{"formula": "2H-silicon(10-11) surface", "case": "13.2 Å thick hydrogen-passivated film", "measured": "bulk Si (Fd-3m): smallest direct gap = 3.4 eV (300 K)", "xc": "GLLB-SC", "calculated minimum direct band gap [eV]": 1.577}
{"formula": "thallium mercury chloride (TlHgCl3)", "sg": "Pnma", "case": "(100) face, slab thickness = 9.1 Å", "measured": "bulk TlHgCl3 (Pnma): band gap = 2.74 eV (single crystal, 292 K, optical absorption edge)", "xc": "HISS", "calculated minimum direct band gap [eV]": 4.265}
{"formula": "B8 barium oxide(10-10) surface", "case": "slab thickness = 6.5 Å", "measured": "bulk BaO (NaCl type, Fm-3m): smallest direct gap = 3.98 eV (single crystal, 2 K, direct gap at X point)", "xc": "PBEsol", "calculated minimum direct band gap [eV]": 1.167}
{"formula": "ordered MoSe0.5Te1.5", "sg": "Cm", "case": "isolated sheet, 1 monolayer", "xc": "HISS", "calculated minimum direct band gap [eV]": 1.616, "directionally averaged hole effective mass (harmonic mean) [m_0]": 0.562}
{"formula": "potassium permanganate (KMnO4)", "sg": "Pnma", "case": "(001) face, slab thickness = 3.7 Å", "xc": "HISS", "calculated minimum direct band gap [eV]": 4.351}
{"formula": "Al2GaPSb2(100) surface", "sg": "Imm2", "case": "slab thickness = 4.2 Å", "xc": "N12-SX", "calculated minimum direct band gap [eV]": 2.434}
{"formula": "KHSe3(100) surface", "sg": "P-1", "case": "slab thickness = 12.6 Å", "xc": "HISS", "calculated minimum direct band gap [eV]": 2.298}
{"formula": "In2S3", "sg": "R-3c", "case": "(11-20) surface, 6.6 Å film", "measured": "bulk In2S3 (β, tetragonal, spinel type, I41/amd): smallest direct gap = 2.03 eV", "xc": "HSE06", "calculated minimum direct band gap [eV]": 1.850}